DFT results

Compound  Symmetry  System  experiment  Theory  Remark  Maximum zone-center phonon frequency (no LO-TO splitting) [cm^-1]
hexagonal TaNbC$_2$  P$\bar{6}$m2  +1.6% biaxial strain parallel to (0001)  -  LDA  without LO-TO splitting  714
monoclinic CdSbS$_2$Br  C2/m  uniaxial ε_[100] = +3%, ε$_⊥$ = 0  -  PBEsol  without LO-TO splitting  312
orthorhombic SrTiO$_3$  Imma  -  SrTiO3 (cubic perovskite, Pm-3m): highest zone-centre phonon = 544 cm⁻¹ (single crystal, 300 K, infrared ellipsometry)  PBE  without LO-TO splitting  790
HgZnSe2  P3m1  -2% uniaxial strain along [0001]  -  SevenNet-l3i5 (machine-learned potential)  without LO-TO splitting  194
tetragonal GeSi$_2$  I$\bar{4}$m2  uniaxially strained by -1% along [001]  -  PBE  without LO-TO splitting  471
α-Zr  P63/mmc  -1.2% biaxial strain in the (0001) plane  -  PET-MAD-S 1.6 (machine-learned potential)  without LO-TO splitting  153
In3GaSb4  P-43m  -  -  PBE  doubtful; without LO-TO splitting  176
BeZn5S5Te  P3m1  -  -  MACE-MPA-0 (machine-learned potential)  without LO-TO splitting  491
ZrTiS4  P-3m1  -  -  PBE+D3(BJ)  without LO-TO splitting  368
tetragonal Al$_3$PAs$_2$  I$\bar{4}$m2  -  -  GFN1-xTB (tight binding)  without LO-TO splitting  401
rock-salt YSe  Fm-3m  +1.2% biaxial strain in the (001) plane  -  LDA  without LO-TO splitting  226
AgCuBr2  P-4m2  on the lattice of AgCuCl2  -  vdW-DF-cx  doubtful: it relaxed to a cell whose proportions differ from the given one's by over 8%; without LO-TO splitting  215
tetragonal AlSi$_2$NbO$_8$  I$\bar{4}$m2  -  -  PBE  without LO-TO splitting  1013
Ti2SiGe  C2/m  +1% biaxial strain in the (001) plane  -  PBE  without LO-TO splitting  328
IrO2  P42/mnm  -1% uniaxial strain along [110]  unstrained IrO2 (rutile, P42/mnm): highest zone-centre phonon = 752 cm⁻¹ (A1g, highest of Raman-active modes only, Raman scattering)  PET-OMat-S (machine-learned potential)  without LO-TO splitting  738
CsCu2Br3  Cmcm  -3.6% biaxial strain in the (001) plane, other dimensions held  -  PBE  without LO-TO splitting  207